Simulation summary

Task: estimate the WC+SOC result for zinc-blende CdTe [F-43m] (-0.75% biaxial strain in the (001) plane).
Answer: theoretical minimum direct band gap 0.240 eV
Experimentally, unstrained CdTe (sphalerite, F-43m) has a band gap of 1.5 eV (at Γ).

Task: estimate the GGA-PBEsol result for a two-dimensional crystal of MgSnO2 (+1% biaxial strain in its plane).
Answer: theoretical minimum direct band gap 2.359 eV

Task: estimate the MS2 result for GaInP2 [P3m1].
Answer: theoretical minimum direct band gap 1.036 eV
When GaInP2 (alloy, F-43m) is measured, the band gap is 1.9 eV (295 K).

Task: estimate the WC result for PbCsClI2 [Pmmm] (at 3 GPa).
Answer: theoretical minimum direct band gap 2.354 eV

Q: What does PBEsol+D3(BJ) give for In4Se3S [P3m1]?
A: The theoretical minimum direct band gap is 0.348 eV.

Q: What does GGA-PBEsol give for GaBN2 [P3m1]?
A: The theoretical minimum direct band gap is 3.319 eV.

Task: estimate the GW (G0W0@PBE) result for hexagonal La2O3 (+1.5% biaxial strain in the (10-10) plane).
Answer: theoretical minimum direct band gap 5.800 eV
Measurements on La2O3 (C-form, Ia-3) find an optical gap of 5.6 eV (film, onset of strong absorption, UV absorption edge).

Q: What does HSE06@PBE give for InGaO3 [R3c] (-1.6% biaxial strain in the (11-20) plane)?
A: The theoretical minimum direct band gap is 3.474 eV.
When unstrained InGaO3 (β-Ga2O3 type, C2/m) is measured, the band gap is 3.3 eV (approximate).

Q: What does RPBE give for NbLaBa2S6 [C2/m]?
A: The theoretical minimum direct band gap is 0.828 eV.

Task: estimate the LDA result for PbRbBr3 [Pm-3m] (on the lattice of RbCdBr3).
Answer: theoretical minimum direct band gap 0.392 eV

Q: What does GLLB-SC give for BaSr2MgGe2O8 [P-3m1] (-1.5% biaxial strain in the (0001) plane)?
A: The theoretical minimum direct band gap is 6.870 eV.

Q: What does GW (G0W0@PBE) give for H2CdGeO4 [Pm]?
A: The theoretical minimum direct band gap is 3.221 eV.

Task: estimate the GW (G0W0@PBE) result for CH [P-3m1].
Answer: theoretical minimum direct band gap 5.727 eV

Q: What does HSE06@PBE give for SnPBr [P3m1] (at 1 GPa)?
A: The theoretical minimum direct band gap is 1.762 eV.

Task: estimate the PBE+D3(BJ) result for Li3N [P6/mmm] (-0.5% biaxial strain in the (0001) plane).
Answer: theoretical minimum direct band gap 1.309 eV

Q: What does GW (G0W0@PBEsol) give for alpha-LiAlO2 [R-3m]?
A: The theoretical minimum direct band gap is 9.028 eV.

Q: What does LDA (VWN) give for GaZnYO4 [R3m]?
A: The theoretical minimum direct band gap is 2.484 eV.

Q: What does GGA-PBEsol give for ZrHfO4 [P-4m2] (+3% shear strain between [001] and [110])?
A: The theoretical minimum direct band gap is 4.329 eV.

Task: estimate the LDA+SOC result for Al4P3As [P-4m2] (+2.25% biaxial strain in the (001) plane, other dimensions held).
Answer: theoretical minimum direct band gap 1.361 eV

Q: What does HSE06@PBE give for beta-GaS (-1.5% uniaxial strain along [1-100])?
A: The theoretical minimum direct band gap is 2.701 eV.
In experiments on unstrained GaS (hexagonal layered, P63/mmc), the smallest direct gap is 3.1 eV.

Q: What does vdW-DF-C09 give for NbScP2Br2 [Pm]?
A: The theoretical minimum direct band gap is 0.828 eV.

Task: estimate the HSE06@PBE result for Zn6SeSTe4 [P3].
Answer: theoretical minimum direct band gap 1.595 eV

Q: What does GGA-PBE give for Ag2Na3Cl5 [C2/m]?
A: The theoretical minimum direct band gap is 2.688 eV.

Task: estimate the r²SCAN result for LiAuO [Fddd].
Answer: theoretical minimum direct band gap 0.954 eV

Task: estimate the AM05 result for InAlN2 [P3m1].
Answer: theoretical minimum direct band gap 0.919 eV
As measured, Al0.5In0.5N (alloy, wurtzite, P63mc) has an optical gap of 2.56 eV (film, sputtered on sapphire, degenerate n-type 10^20-10^21 cm-3, Burstein-Moss shifted).

Q: What does MS2 give for Sc3YLu2O9 [P3m1] (+3% biaxial strain in the (0001) plane, other dimensions held)?
A: The theoretical minimum direct band gap is 4.031 eV.

Task: estimate the GGA-PBE result for Zn3S2Te [I-4m2] (-3% biaxial strain in the (001) plane).
Answer: theoretical minimum direct band gap 0.969 eV

Task: estimate the GGA-PBEsol result for kesterite-type SnZnCu2S4 (-2.4% biaxial strain in the (001) plane).
Answer: theoretical minimum direct band gap 0.163 eV

Q: What does HSE give for AuRb [Pm-3m]?
A: The theoretical minimum direct band gap is 1.954 eV.

Task: estimate the GGA-PBEsol result for LiLaV2O7 [I-4m2].
Answer: theoretical minimum direct band gap 0.512 eV

Task: estimate the GGA-PBE result for wurtzite AlAs [P63mc].
Answer: theoretical minimum direct band gap 1.679 eV
Measurements on AlAs (zincblende, F-43m) find a smallest direct gap of 3.03 eV (300 K, excitonic gap, photoluminescence).

Task: estimate the GW (G0W0@PBE) result for Bi2Pb2Te5 [Cm] (remark: doubtful: the step to a band edge, which was taken from another method's bands, may not hold here).
Answer: theoretical minimum direct band gap 0.622 eV